crystal & symmetry & theory & result & expt. \\
\hline
CuMg₃₀MnO₃₂ & No. 123 & r2SCAN+U shifted to the HSE06 gap & refractive index at long wavelengths 1.78; electronic permittivity 3.18; refractive index at 589 nm 2.08; birefringence at long wavelengths 0.251; birefringence at 589 nm 0.937; onset of direct absorption at 1 per μm 2.26 eV & - \\
LiLaBiH & No. 129 & r2SCAN shifted to the HSE06 gap & refractive index at long wavelengths 3.91; electronic permittivity 15.3; refractive index at 589 nm 4.20; birefringence at long wavelengths 0.141; birefringence at 589 nm 0.279; onset of direct absorption at 1 per μm 1.06 eV & - \\
Rb₂KIrH₆ & No. 225 & r2SCAN shifted to the HSE06 gap & refractive index at long wavelengths 1.80; electronic permittivity 3.24; refractive index at 589 nm 1.84; Abbe number 30; onset of direct absorption at 1 per μm 5.41 eV; theoretical onset above band gap 1.03 eV & - \\
γ-BiB3O6 & P21/c & r2SCAN shifted to the HSE06 gap + SOC & refractive index at long wavelengths 2.00; electronic permittivity 3.99; refractive index at 589 nm 2.04; birefringence at long wavelengths 0.060; birefringence at 589 nm 0.067; Abbe number 31 & BiB3O6 (C2): refractive index = 1.8111 (at 589 nm, middle principal value); BiB3O6 (monoclinic, C2): electronic permittivity = 2.9 (single crystal, along b, 300 K, polarized IR reflectivity) \\
Li3TeS3Br & R3m & r2SCAN shifted to the HSE06 gap & refractive index at long wavelengths 2.09; electronic permittivity 4.38; refractive index at 589 nm 2.20; birefringence at long wavelengths 0.172; birefringence at 589 nm 0.200; Abbe number 13 & - \\
CeMn(PO₄)₂ & No. 164 & r2SCAN+U shifted to the HSE06 gap & refractive index at long wavelengths 2.21; electronic permittivity 4.88; refractive index at 589 nm 1.94; birefringence at long wavelengths 0.174; birefringence at 589 nm 0.391; onset of direct absorption at 1 per μm 1.15 eV & - \\
Cs₂MgI₂Br₂ & No. 139 & r2SCAN+rVV10 shifted to the HSE06 gap & refractive index at long wavelengths 1.79; electronic permittivity 3.20; refractive index at 589 nm 1.83; birefringence at long wavelengths 0.020; birefringence at 589 nm 0.026; Abbe number 26 & - \\
K₃Mn₂PaSe₆ & No. 12 & r2SCAN+rVV10 shifted to the HSE06 gap & refractive index at long wavelengths 2.37; electronic permittivity 5.63; refractive index at 589 nm 2.59; birefringence at long wavelengths 0.221; birefringence at 589 nm 0.369; onset of direct absorption at 1 per μm 2.57 eV & - \\